First-principles data

| Crystal | Space group | Case | Method | Remark | ω_max(Γ) [cm-1] | experiment |
|---|---|---|---|---|---|---|
| RbScS2 | R-3m | on the lattice of RbYS2 | GGA-PBEsol | without LO-TO splitting | 282 | - |
| Ba3Sc2Cu2O5S2 | I4/mmm | - | MACE-MPA-0 (machine-learned potential) | without LO-TO splitting | 695 | - |
| ordered MgS₀.₅Se₀.₅ | I-42d, tetragonal | - | GGA-PBEsol | without LO-TO splitting | 331 | - |
| SrSb₂SnO₆ | R3, rhombohedral | +1.5% axial strain in the [0001] direction | GGA-PBEsol | without LO-TO splitting | 656 | - |
| Co₂FeAl | Fm-3m, cubic | (001) plane strained biaxially by -3%, remaining dimensions unchanged | SevenNet-0 (machine-learned potential) | without LO-TO splitting | 357 | - |
| Li2SnO3 | Cmmm | +2.4% uniaxial strain along [100], other dimensions held | PET-OMat-S (machine-learned potential) | without LO-TO splitting | 586 | - |
| BaSrZnTeO6 | F-43m | - | HSE06 hybrid DFT | without LO-TO splitting | 764 | - |
| sulfurous anhydride (SO₂) | Pmc2₁, orthorhombic | - | r2SCAN+D3(BJ) | without LO-TO splitting | 1243 | SO2 (Aea2): highest zone-centre phonon 1322 cm⁻¹ (infrared absorption) |
| TaNbPt₂S₆Se₂ | Cm, monoclinic | biaxial ε∥ = -4.5%, (001) plane | rVV10 | without LO-TO splitting | 387 | - |
| Pt₃SSe₃Te₂ | P3m1, trigonal | - | rev-vdW-DF2 | without LO-TO splitting | 288 | - |
| cubic strontium difluoride | Fm-3m, cubic | applied [001]–[110] shear of +4.5% | r2SCAN meta-GGA | without LO-TO splitting | 295 | unstrained SrF2 (fluorite, Fm-3m): highest zone-centre phonon 383 cm⁻¹ (300 K) |
| B2 rhodium aluminide | Pm-3m, cubic | +1% axial strain in the [110] direction | PET-OMat-S (machine-learned potential) | without LO-TO splitting | 278 | - |